Calculated properties

Calculations on Ga2Ru8TaZr5 (P2/m, No. 10) ((100) biaxial strain, ε = +2.4%) with r2SCAN meta-GGA yield a distance from Ta to its farthest first-shell neighbor of 2.776 angstrom and a (100) out-of-plane strain of -2.074 %. Calculations on Pt2SnZr (P42/mmc, No. 131) with r2SCAN meta-GGA yield a formation energy from the elements of -0.7 eV atom⁻¹. When MoO3 (orthorhombic alpha-MoO3, Pnma) is measured, the smallest direct gap is 3.2 eV (nanostructure, diffuse reflectance spectroscopy). Calculations on ε-molybdic oxide with HSE06 hybrid DFT yield a theoretical minimum direct energy gap of 4.135 eV and a median energy of optical excitations of 7.120 eV. Calculations on cadmium germanium diphosphide (CdGeP2) (Cm, No. 8) with RPA@r²SCAN (remark: doubtful: it includes the strain energy of another functional's geometry) yield an energy per atom referenced to the I-42d atomic arrangement of 194.0 meV atom⁻¹.